Simulation summary

1. orthorhombic FeLuO₃: r2SCANh calculated minimum vertical gap between the valence and conduction bands 3.11 eV; vs lab value: band gap 2.06 eV (orthorhombic perovskite, powder, UV-vis absorbance)
2. rock-salt KBr: optB86b-vdW rigidity modulus μ of the isotropic aggregate 8.69 GPa, Young's modulus (isotropic average) 22.2 GPa, isotropic Poisson's ratio 0.275, elastic constant C11 41.8 GPa, elastic constant C12 3.7 GPa, elastic constant C13 3.7 GPa; vs lab value: shear modulus 7.2 GPa (rocksalt), Young's modulus 27 GPa, Poisson's ratio 0.272 (rock salt, 293 K, Hill average of single-crystal constants, resonance), C11 33.3 GPa (single crystal, 298 K), C12 5.8 GPa (NaCl type, single crystal, 298 K, adiabatic)